DFT results

With r²SCAN, we obtain for Hf8C7 [Fm-3m] a volume per atom of 13.3 Å^3/atom. Calculations on Rb$_2$Pt(CN)$_4$ (rubidium tetracyanoplatinate) [P2$_1$/c] with r2SCAN+rVV10 yield a volume per atom of 19.8 Å^3/atom. In the lab, Rb2Pt(CN)4 (Imma) shows a volume of 21.08 Å³/atom (diffraction). With r²SCAN, we obtain for Hf$_2$TiN [Immm] a volume per atom of 16.2 Å^3/atom. With r²SCAN, we obtain for PrPdIn$_5$ [P4/mmm] a volume per atom of 24.3 Å^3/atom. With r²SCAN, we obtain for Dy$_2$O$_3$ (dysprosium oxide) [Ia-3] a volume per atom of 14.9 Å^3/atom. Experiment gives it a volume of 15.01 Å³/atom (diffraction). Calculations on Hf$_2$Ni$_2$Pd [P4/mbm] with r²SCAN yield a volume per atom of 15.5 Å^3/atom. With r²SCAN, we obtain for Sr3LaMn2O8 [Amm2] a volume per atom of 13.2 Å^3/atom. With PBEsol, we obtain for Sc$_{31}$CrAg$_{32}$ [Im-3m] a volume per atom of 19.2 Å^3/atom.